[MACE-MPA-0 (machine-learned potential)] Y4O4TeSe [Cmmm]: cell volume per atom = 18.6 A^3/atom
[DFT (PBEsol)] ScInN2 [P3m1]: cell volume per atom = 14.8 A^3/atom
[PET-MAD-S 1.6 (machine-learned potential)] Ti2VHfSi8 [Cm]: cell volume per atom = 14.3 A^3/atom
[DFT (r2SCAN)] beta-diplatinum silicide: cell volume per atom = 14.6 A^3/atom [observed: Pt2Si (I4/mmm): volume = 15.49 Å³/atom (diffraction)]
[DFT (r2SCAN)] Ca4SiGe7 [R3m]: cell volume per atom = 23.7 A^3/atom
[DFT (PBE)] Sn2Cu2AgAuPd2 [Pm]: cell volume per atom = 16.9 A^3/atom
[DFT (r2SCAN)] GaAlNb6 [Pm-3]: cell volume per atom = 17.3 A^3/atom
[PET-OMat-S (machine-learned potential)] rock-salt BaSe [Fm-3m]: cell volume per atom = 37.4 A^3/atom [observed: volume = 35.94 Å³/atom (diffraction)]
[DFT (PBEsol)] Si5CGe4 [Imm2]: cell volume per atom = 18.5 A^3/atom
[MACE-MPA-0 (machine-learned potential)] CdPb3SeTe3 [Pmmm]: cell volume per atom = 32.4 A^3/atom
[DFT (PBEsol)] LaLu5Al2O12 [Cm]: cell volume per atom = 12.7 A^3/atom
[MACE-MPA-0 (machine-learned potential)] Al2YLaO6 [R32]: cell volume per atom = 10.8 A^3/atom